C26H18Se2 [P-1], at 1 GPa
functional: DD-PBE0
theoretical band gap E_g: 3.36 eV

Ca4N2HBr [R-3m]
functional: DFT (r2SCAN)
theoretical band gap E_g: 2.58 eV

O3 Sn1 Sr1 [Imma], +1.2% uniaxial strain along [010]
functional: evGW0@r²SCAN
theoretical band gap E_g: 3.91 eV
experiment: unstrained O3 Sn1 Sr1 (perovskite, Pnma): optical gap 4.06 eV

GaAlSb2 [Pmm2]
functional: DFT (PBEsol)
theoretical band gap E_g: 0.54 eV

As1 Ca1 In2 [P4/mmm]
functional: hybrid DFT (HSE06)
theoretical band gap E_g: 0.00 eV

C5 Cr1 Mo2 Zr2 [R3m]
functional: hybrid DFT (HSE06)
theoretical band gap E_g: 0.00 eV

Au2 Ge1 La1 Sb1 [P4/nmm], on the lattice of LaPd2GeSb
functional: DFT (r2SCAN)
theoretical band gap E_g: 0.00 eV

RhTeCl [C2/m], +2.4% shear strain between [001] and [010]
functional: r²SCAN+rVV10
theoretical band gap E_g: 0.92 eV
experiment: unstrained RhTeCl (C2/m): band gap 0.7 eV (295 K, transmission EELS excitation onset)

Cr1 Ni2 O8 Zn5 [P4/mmm]
functional: HSEsol
theoretical band gap E_g: 0.00 eV

ordered Cu₂SiSe₀.₅S₀.₅Te₂ [Cm]
functional: hybrid DFT (HSE06)
theoretical band gap E_g: 0.00 eV

YBa2Ag3O6 [P4/mmm], at 16 GPa
functional: r²SCAN-L
theoretical band gap E_g: 0.00 eV

ordered K₀.₅Na₀.₅NbO₃ [Amm2]
functional: rSCAN
theoretical band gap E_g: 2.60 eV

Ca1 P2 Sr1 Zn1 [Cmc2₁]
functional: DFT (r2SCAN)
theoretical band gap E_g: 1.17 eV

O5 Ti4 [I4/m], +2% biaxial strain in the (100) plane
functional: PBEsol+U
theoretical band gap E_g: 0.00 eV

ordered In₀.₇₅Al₀.₂₅As₀.₅Sb₀.₅ [P4̄m2]
functional: hybrid DFT (HSE06)
theoretical band gap E_g: 0.55 eV

Co2 In1 Ti2 [P4/mbm]
functional: TASK
theoretical band gap E_g: 0.00 eV

Li1 Lu2 Nb1 O6 [P2₁/c]
functional: DFT (PBEsol)
theoretical band gap E_g: 3.54 eV

CaCoS2O8 [C2/m], -1% uniaxial strain along [100]
functional: GW (G₀W₀@HSE06)
theoretical band gap E_g: 7.73 eV

Cd6 S5 Te1 [P31m]
functional: DFT (r2SCAN)
theoretical band gap E_g: 1.39 eV

Au1 Br4 Cs1 Rb1 [Pmmm]
functional: MS-PBEl
theoretical band gap E_g: 0.00 eV

C₁₀H₁₁NTe [P1̄]
functional: DD-RSH-CAM
theoretical band gap E_g: 5.10 eV

MgAgZn2Te4 [Ama2]
functional: SOGGA
theoretical band gap E_g: 0.00 eV

Al4 Pt1 Sn1 [P4/mmm]
functional: hybrid DFT (HSE06)
theoretical band gap E_g: 0.00 eV

rhombohedral Sb [R-3m], +3% shear strain between [11-20] and [0001]
functional: DFT (PBEsol)
theoretical band gap E_g: 0.00 eV
experiment: unstrained Sb (amorphous): band gap 0.1 eV

Al1 Ru5 Ti4 [P4/mmm]
functional: DFT (r2SCAN)
theoretical band gap E_g: 0.00 eV

Ca2 Gd1 Ir1 [Cmcm]
functional: HSE03
theoretical band gap E_g: 0.00 eV

As2 Au1 K4 Rb1 [R3̄m]
functional: hybrid DFT (HSE06)
theoretical band gap E_g: 1.34 eV

Mo1 Ta7 [P4/mmm]
functional: PBEsol+DMFT
theoretical band gap E_g: 0.00 eV

Br4 Ge1 Rb2 [I4/mmm]
functional: hybrid DFT (HSE06)
theoretical band gap E_g: 1.74 eV

ordered Mg₀.₅Zn₀.₂₅Cd₀.₂₅O [C2/m]
functional: DFT (PBEsol)
theoretical band gap E_g: 1.85 eV

Co2 Mg1 Rh1 Sc4 [R3̄m]
functional: hybrid DFT (HSE06)
theoretical band gap E_g: 0.00 eV

Al5 As1 Ga1 P5 [P3m1]
functional: DFT (PBEsol)
theoretical band gap E_g: 1.12 eV